Pb4GeTe5 (space group Immm, No. 71) was studied in DFT-PBEsol, where its lowest zone-center optical phonon frequency (negative if imaginary) equals -88.64 cm-1. Hg2MgSSe2 (space group P3m1, No. 156) was studied in PET-MAD-S 1.6 (machine-learned potential) (remark: without LO-TO splitting), where its ω_max(Γ) equals 357 cm-1. Within DFT (LDA), MgGa2SnN4 (space group Pmm2) (remark: doubtful) is found to have a harmonic average of the effective mass of holes over crystal directions of 1.217 m_e. fcc Ir (space group Fm-3m) was studied in MEAM (force field), where its cell volume per atom equals 14 A^3/atom. Experimentally, Ir (Fm-3m) has a volume of 14.15 Å³/atom (diffraction).